Calculated properties

GGA-PBEsol gives Sr2TiRuO6 (Fm-3m) a formation energy of -2.59 eV/atom.
GGA-PBEsol predicts that CsPSSe2 (Immm) has a bulk modulus of 8 GPa.
BEEF-vdW predicts that a neutral V_Pt center in Ta4FePt (P4/mcc) (periodic cell with 24 atoms) has a density of states within about 0.4 eV of the Fermi level of 1.022 states/eV per atom.
GGA-PBEsol predicts that a neutral V_Co center (14-fold site) in Fe2Co3Pt (P4/mmm) (periodic cell with 24 atoms) has a density of states within about 0.4 eV of the Fermi level of 0.890 states/eV per atom, a spin polarisation near the Fermi level of -46.41 %, a net spin moment of the cell of 41.95 μB and a largest spin moment on one atom of 2.746 μB.
r²SCAN gives a slab model of the (110) surface of Cs2NaTiCl6 (film thickness ~11 Å) an electron affinity of 4.24 eV.
PBEsol+DMFT gives a (100)-oriented Mn2CrCGe surface (I4/mcm) (5.2 Å thin film) a largest lasting moment of a d shell in the paramagnet of 2.775 μB and a largest instantaneous moment of a d shell of 3.101 μB.
HSE12s predicts that LaHfAu2Ga2 (P-6m2) has a density of states within about 0.2 eV of the Fermi level of 0.626 states/eV per atom.
GGA-PBEsol predicts that Ce2Mn3FeGe4 (C222) has a calculated band gap of 0.00 eV.
r²SCAN gives a Sb_Te center in ordered Mg0.25Zn0.75Se0.75Te0.25 (P3m1) (site fraction 1/4) (remark: doubtful: the moment doesn't fit the electron count, so bands are partly filled on this k-mesh) a net spin moment of the cell of 0.556 μB and a largest spin moment on one atom of 0.137 μB.
HSE predicts that a neutral Vac_V center in VPd2NiGe2 (P-4m2) (24-atom cell, μi = μi(pure element)) (remark: doubtful: it includes the strain energy of another functional's geometry) has a formation energy of 0.47 eV.
LDA gives Sn substituting for Sb in CuSbSe (P213) (1 in 8) a density of states within about 0.4 eV of the Fermi level of 0.400 states/eV per atom.
GGA-PBEsol gives NaLi2AcP2 (P-3m1) a formation energy of -0.91 eV/atom.
HISS gives a (001)-oriented YAgS2 surface (P-42_1m) (8.2 Å thin film) a calculated band gap of 3.50 eV.
r2SCAN+D3(BJ) gives Hf9Se2S16 (C2/m) (mid pair) an interaction energy of the pair (negative for attraction) of -0.012 eV.
HSE predicts that the (100) surface of Rb2MgClBr3 (Immm) (12.5 Å film) has a calculated band gap of 4.55 eV.
r2SCAN+SOC gives a neutral V_Ni center (site 2 of 3) in TaNi7 (P-6m2) (Ta-rich limit, 24-atom supercell) (remark: doubtful: it includes the strain energy of another functional's geometry) a formation energy of 1.41 eV.
r2SCAN+SOC predicts that Sc4AuSeS2 (P2/m) has a density of states within about 0.4 eV of the Fermi level of 0.542 states/eV per atom.
GGA-PBEsol gives a (010)-oriented Ta2Mo2C3 surface (C2/m) (7.7 Å thin film) a surface energy of 3.47 J/m2.
vdW-DF2 gives the (100) surface of Sc5Bi4Se (I4/mmm) (8.3 Å film) a density of states within about 0.2 eV of the Fermi level of 0.559 states/eV per atom.
DD-RSH-CAM predicts that P substituting for Al (site 2 of 2) in SrAl4O7 (C2/c) (1 in 16) has a calculated widest gap near the Fermi level of 6.035 eV and a calculated gap between filled and empty levels of 6.035 eV. Experiment gives SrAl4O7 (C2/c) an optical gap of 5.11 eV (powder, doped with 15% Dy3+, combustion synthesis, UV absorption).
sX-LDA predicts that a (110)-oriented alpha-lithium magnesium nitride surface (F-43m) (5.3 Å thin film) has a calculated smallest direct gap of 1.645 eV. In experiments on bulk LiMgN (alloy, Fm-3m), the band gap is 3.2 eV (photoacoustic spectroscopy).
HSE gives a Pd_Nb center in niobium(II) sulfide (NbS) (P-3m1) (site fraction 1/18) (remark: doubtful: it includes the strain energy of another functional's geometry) a substitution energy of 0.91 eV.
GGA-PBEsol gives a neutral Ge_Mn center (site 2 of 3) in Mn5Co6Ge (Immm) (periodic cell with 24 atoms) a density of states within about 0.4 eV of the Fermi level of 0.590 states/eV per atom, a spin polarisation near the Fermi level of 75.59 %, a net spin moment of the cell of 38.99 μB and a largest spin moment on one atom of 2.864 μB.
HSE predicts that BeO (P42/mnm) has a calculated widest gap near the Fermi level of 9.188 eV and a calculated gap between filled and empty levels of 9.188 eV. In the lab, BeO (P63mc) shows a band gap of 10.6 eV.
rev-vdW-DF2 predicts that Rb4KF5 (I4/m) (remark: doubtful) has a hole mass (harmonic mean over directions) of 2.965 m_e.
SG4 predicts that an I_S center (3-fold site) in marrite (AgPbAsS3) (site fraction 1/12) has a substitution energy of 0.38 eV.
MACE-MPA-0 (machine-learned potential) predicts that a neutral Mg-on-Se antisite in a sheet of CaMgP2Se6 (30-atom cell, from the pure elements) has a formation energy of 1.45 eV.
M06-2X gives a Cr_Mo center in ordered W0.5Mo0.5STe (R3m) (site fraction 1/4) (remark: doubtful) a calculated gap between filled and empty levels of 0.000 eV, a net spin moment of the cell of 0.500 μB and a largest spin moment on one atom of 3.105 μB.
LDA gives a (110)-oriented Cd2HgTe3 surface (Cmc2_1) (13.8 Å thin film) an ionization energy of 5.39 eV.
r2SCAN+SOC gives a (101)-oriented ScTi2Ga4 surface (I4/mmm) (4.2 Å thin film) a density of states within about 0.2 eV of the Fermi level of 1.493 states/eV per atom.
r²SCAN predicts that an Au_Ru center (next to 4 Al, 1 Pt, 5 Ru and 4 Ti) in TiRu2Pt2Al3 (P4mm) (site fraction 1/8) has a lattice constant a of 3.100 Å, a lattice constant c of 11.87 Å, a mean distance from the doped site to its 14 nearest neighbours of 2.870 Å and a change in volume per atom of 1.127 %.
rev-vdW-DF2 predicts that a Br_S center (next to 2 Ca and 4 Sn) in CaSn3S4 (Cmmm) (site fraction 1/16) (remark: doubtful: it includes the strain energy of another functional's geometry) has a substitution energy of 0.89 eV.